## ZnHg2SeTe2 (Imm2, no. 44), under 6 GPa pressure
SG4 results
remark: without LO-TO splitting
highest optical phonon frequency at Γ: 228 cm⁻¹

## Ti2GaN (R-3m)
DFT (PBEsol) results
remark: without LO-TO splitting
highest optical phonon frequency at Γ: 615 cm⁻¹

## ZnV5 (Cmmm, no. 65), lattice fixed to that of V5Au
PET-MAD-S 1.6 (machine-learned potential) results
remark: without LO-TO splitting
highest optical phonon frequency at Γ: 271 cm⁻¹

## TiSiO4 (Pnc2, no. 30)
DFT (PBEsol) results
remark: without LO-TO splitting
highest optical phonon frequency at Γ: 853 cm⁻¹

## FeB-type TiB
PET-OMAD-S (machine-learned potential) results
remark: without LO-TO splitting
highest optical phonon frequency at Γ: 756 cm⁻¹

## Zn2CdMgS4 (Amm2, no. 38)
r2SCAN+D3(BJ)-ATM results
remark: without LO-TO splitting
highest optical phonon frequency at Γ: 355 cm⁻¹

## Ge3Si5 (I-42m, no. 121)
hybrid DFT (HSE06) results
remark: without LO-TO splitting
highest optical phonon frequency at Γ: 488 cm⁻¹

## CuBiO4 (Cmmm, no. 65), -1% biaxial strain parallel to (001)
PET-OMat-S (machine-learned potential) results
remark: without LO-TO splitting
highest optical phonon frequency at Γ: 562 cm⁻¹

## SnAlLa (P-6m2, no. 187)
DFT (PBEsol) results
remark: without LO-TO splitting
highest optical phonon frequency at Γ: 311 cm⁻¹

## Ga2In3N5 (R3m)
MACE-MPA-0 (machine-learned potential) results
remark: without LO-TO splitting
highest optical phonon frequency at Γ: 648 cm⁻¹

## AlGaMgSeSTe2 (P1, no. 1)
DFT (r2SCAN) results
remark: without LO-TO splitting
highest optical phonon frequency at Γ: 404 cm⁻¹

## ZnTe (P3m1)
DFT (PBEsol) results
remark: without LO-TO splitting
highest optical phonon frequency at Γ: 203 cm⁻¹
experiment: ZnTe (zinc blende, F-43m): highest zone-centre phonon 177 cm⁻¹ (single crystal, 300 K, off-resonance Raman)

## GaNi2Mg (P4/mmm, no. 123), lattice fixed to that of MgPd2Ga
SOGGA results
remark: without LO-TO splitting
highest optical phonon frequency at Γ: 278 cm⁻¹

## TiCrRu5Ir (Amm2), at 16 GPa
PET-OMat-S (machine-learned potential) results
remark: without LO-TO splitting
highest optical phonon frequency at Γ: 266 cm⁻¹

## M'-YTaO4 (P2/c)
DFT (r2SCAN) results
remark: without LO-TO splitting
highest optical phonon frequency at Γ: 815 cm⁻¹
experiment: highest zone-centre phonon 818 cm⁻¹ (M' (modified monoclinic), powder, Raman-active modes only, Raman spectroscopy)

## Zn5S4Te (P3m1)
PET-OMAD-S (machine-learned potential) results
remark: without LO-TO splitting
highest optical phonon frequency at Γ: 339 cm⁻¹

## NiRhSc2 (P4/mmm, no. 123), lattice fixed to that of Sc2RhPd
DFT (r2SCAN) results
remark: without LO-TO splitting
highest optical phonon frequency at Γ: 276 cm⁻¹

## KNaTl2I4 (P2/m)
DFT (PBEsol) results
remark: without LO-TO splitting
highest optical phonon frequency at Γ: 126 cm⁻¹

## Cu3Au-type Pt3Cr, +2.25% biaxial strain parallel to (110)
DFT (PBEsol) results
remark: without LO-TO splitting
highest optical phonon frequency at Γ: 206 cm⁻¹

## La4Pb3GeO4 (I4mm)
DFT (PBEsol) results
remark: without LO-TO splitting
highest optical phonon frequency at Γ: 505 cm⁻¹

## As3SbSe2Te4 (R3m, no. 160)
r2SCAN+D3(BJ) results
remark: without LO-TO splitting
highest optical phonon frequency at Γ: 210 cm⁻¹

## tetragonal YC2 (I4/mmm, no. 139), +2% biaxial strain parallel to (001)
SOGGA results
remark: without LO-TO splitting
highest optical phonon frequency at Γ: 1644 cm⁻¹

## GaNiRuSc (F-43m, no. 216)
GAM results
remark: without LO-TO splitting
highest optical phonon frequency at Γ: 277 cm⁻¹

## TiScMg (I4mm, no. 107)
DFT (r2SCAN) results
remark: without LO-TO splitting
highest optical phonon frequency at Γ: 250 cm⁻¹